| formula | space group | theory | volume [Å³ per atom] | lab value |
|---|---|---|---|---|
| B1 magnesium telluride | - | MS1 | 26.3 | MgTe (P63mc): volume = 33.00 Å³/atom (diffraction) |
| K3NbO2S2 | Fmm2 | r²SCAN | 27.0 | - |
| PtSeTe | P21/m | PBEsol | 22.0 | - |
| monoclinic HfZrTiPtAu2Al3 | Pm, #6 | PBEsol | 17.3 | - |
| Zn2GeTe4 | I-42m | PBEsol | 29.7 | - |
| tetragonal Ni5Cu | P4/mmm, #123 | PET-OMat-S (machine-learned potential) | 10.9 | - |
| Fe8Al2Si | C2/m | SevenNet-0 (machine-learned potential) | 11.5 | - |
| hexagonal Au3Ag | P6_3/mmc, #194 | SevenNet-l3i5 (machine-learned potential) | 18.1 | - |